Calculated properties

r²SCAN-L predicts that RhLi2Sb (No. 216) has an average volume per atom of 15 Å³ per atom. PET-OMAD-S (machine-learned potential) predicts that Ga6Sb3Se2S (No. 12) has an average volume per atom of 21 Å³ per atom. r²SCAN+D3(BJ)-ATM predicts that Bi2BaO4 (No. 12) (-1.2% biaxial strain parallel to (100)) has an average volume per atom of 19 Å³ per atom. rVV10 gives Al2N (No. 166) an average volume per atom of 11 Å³ per atom. MS-B86bl predicts that In3As2 (R-3m) has an average volume per atom of 24 Å³ per atom. r2SCAN predicts that Cu2CaSiSe4 (No. 121) has an average volume per atom of 23 Å³ per atom. r²SCAN+rVV10 predicts that Zr3SSeTe4 (No. 156) has an average volume per atom of 29 Å³ per atom. PET-OMat-S (machine-learned potential) predicts that AlLaTe2 (No. 6) (ε_[001] = -1.2%, uniaxial) has an average volume per atom of 29 Å³ per atom. Measurements on NaHF2 (R-3m) find a volume of 11.98 Å³/atom (diffraction). PBEsol gives NaHF2 (R-3m) an average volume per atom of 12 Å³ per atom. HSE06 predicts that In2AsN (No. 123) (at 2 GPa) has an average volume per atom of 18 Å³ per atom. HSE06 predicts that Ni3InAl2 (P4/mmm) has an average volume per atom of 13 Å³ per atom. r²SCAN-L predicts that GaAlIr4Sr4Si2 (No. 107) has an average volume per atom of 23 Å³ per atom. r2SCAN predicts that Na2LaBiSeS3 (Pm) has an average volume per atom of 25 Å³ per atom. PET-OMat-S (machine-learned potential) predicts that Zn6S5Se (No. 157) has an average volume per atom of 21 Å³ per atom. rVV10 predicts that MoNa2Br6 (No. 148) has an average volume per atom of 28 Å³ per atom. When AgYBaTe3 (Cmcm) is measured, the volume is 31.42 Å³/atom (diffraction). r2SCAN gives AgYBaTe3 (No. 63) an average volume per atom of 33 Å³ per atom. PBEsol gives ZnSrBa2S4 (No. 65) an average volume per atom of 28 Å³ per atom. HSE06 gives NbTaAl2O8 (No. 71) an average volume per atom of 10 Å³ per atom. AM05 predicts that AuGeAs2 (No. 12) (at 20 GPa) has an average volume per atom of 16 Å³ per atom. Experimentally, GaMg (I41/a) has a volume of 19.16 Å³/atom (diffraction). r2SCAN gives GaMg (No. 166) an average volume per atom of 19 Å³ per atom. PBEsol gives GaIn2P2As (No. 119) an average volume per atom of 24 Å³ per atom. rVV10 predicts that AlSeI (No. 12) has an average volume per atom of 32 Å³ per atom. r²SCAN+D3(BJ)-ATM predicts that Hf5Si (R32) has an average volume per atom of 20 Å³ per atom. r2SCAN predicts that SrCa4CdTe6 (C2/m) has an average volume per atom of 33 Å³ per atom. PBE0 gives SnGe3Si6 (I-4m2) an average volume per atom of 22 Å³ per atom. PBEsol predicts that Cd2Pt4Y3Ca (No. 5) has an average volume per atom of 21 Å³ per atom. HSE12s predicts that GeSiC (No. 156) (at 6 GPa) has an average volume per atom of 13 Å³ per atom. TM predicts that WYMgCaO6 (No. 8) has an average volume per atom of 13 Å³ per atom. When ZrO2 (P21/c) is measured, the volume is 11.72 Å³/atom (diffraction). rigid-ion Morse (force field) gives ZrO2 (No. 12) an average volume per atom of 15 Å³ per atom. r²SCAN+rVV10+SOC gives SnSeS4 (P2/m) an average volume per atom of 22 Å³ per atom. LDA gives GaIn5AsP3Sb2 (No. 1) an average volume per atom of 27 Å³ per atom. r2SCAN gives Pt2Ni2CuRu3 (Fmmm) (-1% biaxial strain in the (001) plane) an average volume per atom of 13 Å³ per atom.